Simulation summary

compound, symmetry, method, remark, result, observed
B2 RuAl, Pm-3m, "PBEsol, Reuss's bound at 300 K, on the crystal relaxed again in that", -, compression modulus 212 GPa, "bulk modulus = 208 GPa (polycrystal, experimental column of Table 8)"
Ba3Sr2Ti5O15, C2/m, LDA, -, cell volume per atom 11.9 Å³/atom, -
cubic elpasolite Cs2KMnF6, -, vdW-DF3-opt2, -, length of lattice vector a 9.004 angstrom, "a = 9.067 Å (single crystal, single-crystal X-ray diffraction)"
K3Cr2P3S12, P21/c, optB86b-vdW, it relaxed far from the starting structure, length of lattice vector a 9.672 angstrom; unit cell dimension b 11.908 angstrom; c lattice constant 19.301 angstrom; angle β between lattice vectors a and c 113.59 deg, -
rock-salt YN, -, HSEsol, -, calculated minimum direct band gap 1.41 eV, "smallest direct gap = 1.45 eV (powder, optical absorption edge)"
chalcopyrite CuFeS2, -, HSE, -, maximum phonon frequency at Γ with the non-analytical term correction 396 cm⁻¹, -
fluorite CdF2, Fm-3m, revTPSS, -, formation energy per atom -2.14 eV/atom, "formation enthalpy = -700.4 kJ/mol (C1 (fluorite), 298.15 K)"
Tl3VS4, I-43m, RPBE, -, length of lattice vector a 7.909 angstrom, a = 7.504 Å (diffraction)
half-Heusler MnPtSn, F-43m, GGA-PBE, -, local spin moment on Mn 3.75 Bohr magnetons, "ordered moment = 3.52 μB (cubic half-Heusler, for Mn, 2 K, powder neutron diffraction)"
LiCaAlF6, P-31c, r²SCAN, -, E_coh 5.26 eV/atom, -
K2Hg3Sn2S8, Aea2, r2SCAN+D4, -, length of lattice vector a 19.656 angstrom; unit cell dimension b 9.982 angstrom; c lattice constant 8.411 angstrom, "a = 19.563, b = 9.853, c = 8.467 Å (293 K, diffraction, on the paper's own axes)"
half-Heusler HfNiSn, F-43m, GGA-PBEsol, -, compression modulus 140 GPa, -